Calculated properties

* triclinic ZnVO₂(PO₄) in P1, #1: r²SCAN volume per atom 15 Å³/atom
* rhombohedral YSc₂Be₂P₂ in R3̄m, #166: r²SCAN volume per atom 17 Å³/atom
* BaZrSi3O9 in P-6c2: r2SCAN+rVV10 volume per atom 14 Å³/atom
* CdGeP₂ chalcopyrite: r²SCAN volume per atom 22 Å³/atom; vs lab value: volume = 22.15 Å³/atom (diffraction)